Cu2MnSiSSe3 in Cm | PBE0 | calculated band gap 2.69 eV
C<sub>7</sub>H<sub>11</sub>NO<sub>5</sub> in P-1, No. 2, +2% uniaxial deformation along [010] | HSE06+D3(BJ) | volume 8.9 Å³/atom; vs expt.: unstrained C7H11NO5 (P-1): volume 9.05 Å³/atom (295 K, diffraction)
SrCrSi<sub>4</sub>O<sub>10</sub> in P4/ncc, No. 130 | vdW-DF-cx | largest spin moment on one atom 3.641 μB
PtSe3TeV in C2/m | PBEsol | net magnetic moment 0.22 μB/atom
KLiZn<sub>3</sub>O<sub>4</sub> in Cm, No. 8, (001) in-plane biaxial strain of +1% | PBEsol | volume 12.4 Å³/atom
Rh<sub>2</sub>Cu<sub>3</sub>Pt<sub>3</sub> in C222, No. 21, in the unit cell of Rh<sub>2</sub>Ir<sub>3</sub>Pt<sub>3</sub> | r²SCAN+SOC | density of states within about 0.2 eV of the Fermi level 1.204 states/eV per atom
HfZr<sub>2</sub>TiN<sub>4</sub> in C2, No. 5 | MACE-MPA-0 (machine-learned potential) | bulk modulus 263 GPa
Sn<sub>6</sub>CuTe<sub>2</sub> in P-62m, No. 189 | PBEsol | formation energy 0.01 eV/atom
CoAg<sub>2</sub> in I4/mmm, No. 139 | EAM (force field) | volume 15.2 Å³/atom
Sn<sub>2</sub>PtS<sub>6</sub>, two-dimensional crystal | HSEsol | electron affinity 4.66 eV
Rh<sub>2</sub>Al<sub>3</sub> in P-3m1, No. 164 | WC | density of states within about 0.2 eV of the Fermi level 0.568 states/eV per atom
CrSi<sub>2</sub> in Fddd, No. 70, [010]–[100] shear strain: +3.38% | PBEsol+DMFT | largest lasting moment of a d shell in the paramagnet 0.067 μB | largest instantaneous moment of a d shell 1.815 μB
TaNb4Ru5 in P2/m, +1.6% uniaxial strain along [001] | r2SCAN (remark: doubtful) | energy relative to the unstrained cell 2.648 meV/atom
Cr<sub>3</sub>Al<sub>2</sub>B<sub>2</sub> in Cmmm, No. 65, biaxially strained by +2% in the (001) plane, cell otherwise fixed | PBEsol+DMFT (remark: not the ground state) | largest lasting moment of a d shell in the paramagnet 2.691 μB | largest instantaneous moment of a d shell 3.123 μB
ZnHg<sub>3</sub>P<sub>8</sub> in C2/m, No. 12, (100) in-plane biaxial strain of -0.75% | rev-vdW-DF2 | density of states within about 0.4 eV of the Fermi level 0.189 states/eV per atom
InAlS<sub>3</sub> in R3c, No. 161 | PBEsol (remark: without LO-TO splitting) | highest zone-center phonon frequency 366 cm-1
EuZnSbF in P4/nmm, No. 129, [001]–[100] shear strain: +2.25% | PBEsol | density of states within about 0.2 eV of the Fermi level 2.172 states/eV per atom | spin polarisation near the Fermi level 98.67 % | largest spin moment on one atom 6.614 μB | energy relative to the unstrained cell 0.597 meV/atom | shear stress 0.451 GPa
Mg<sub>2</sub>MoO<sub>5</sub> in Cmcm, No. 63 | r2SCAN | hole mass (harmonic mean over directions) 1.754 m_e
InAlN2 in C2/m | r2SCAN | mean electron effective mass 0.21 m_e
W<sub>2</sub>VSnSe<sub>8</sub> in P3m1, No. 156 | rMS-RPBEl | density of states within about 0.4 eV of the Fermi level 0.425 states/eV per atom | spin polarisation near the Fermi level 30.37 % | largest spin moment on one atom 1.442 μB
LiIrSn<sub>2</sub>O<sub>6</sub> in R3, No. 146, in the unit cell of LiIrPb<sub>2</sub>O<sub>6</sub> | r2SCAN | shear modulus (Hill average) 63.68 GPa | Young's modulus (Hill average) 151.3 GPa | elastic constant C11 187.8 GPa | elastic constant C12 44.72 GPa | elastic constant C13 38.29 GPa | elastic constant C33 123.9 GPa
PF<sub>5</sub> in P4/n, No. 85 | HSE06+D3 | volume 13.4 Å³/atom
NbCu<sub>7</sub> in Fm-3m, No. 225 | r2SCAN | density of states within about 0.2 eV of the Fermi level 0.442 states/eV per atom | spin polarisation near the Fermi level 37.20 % | largest spin moment on one atom 1.031 μB
CrAgNi<sub>2</sub> in F222, No. 22 | MACE-MPA-0 (machine-learned potential) | elastic Debye temperature 348.9 K
Ni<sub>5</sub>InCu<sub>4</sub>Bi<sub>2</sub> in Cm, No. 8, in the unit cell of Ni<sub>5</sub>AgCu<sub>4</sub>Bi<sub>2</sub> | HISS | density of states within about 0.4 eV of the Fermi level 0.310 states/eV per atom
TiTaGe<sub>2</sub>Si<sub>2</sub> in F222, No. 22 | PBEsol | elastic Debye temperature 507.9 K
HfZrTi2Nb4Ge4 in Amm2, at 16 GPa | PBEsol | volume 15.9 Å³/atom
y-Y<sub>2</sub>Si<sub>2</sub>O<sub>7</sub>, [001]–[010] shear strain: +6.75% | PBEsol | calculated smallest direct gap 5.215 eV
Zr<sub>2</sub>GePTe<sub>2</sub> in P-4m2, No. 115, in the unit cell of Zr<sub>2</sub>GeAsTe<sub>2</sub> | rSCAN | reflectance at 589 nm 48.44 % | refractive index at 589 nm 4.029 | extinction coefficient at 589 nm 2.443 | refractive index at 193 nm 1.488 | extinction coefficient at 193 nm 2.549
W<sub>5</sub>Se<sub>6</sub>Te<sub>4</sub> in P-3m1, No. 164 | r²SCAN+rVV10 | density of states within about 0.4 eV of the Fermi level 0.382 states/eV per atom
ScSeF in P6<sub>3</sub>mc, No. 186 | PBEsol | mean electron effective mass 1.52 m_e
B19 TiPd | OFR2 | density of states within about 0.4 eV of the Fermi level 1.118 states/eV per atom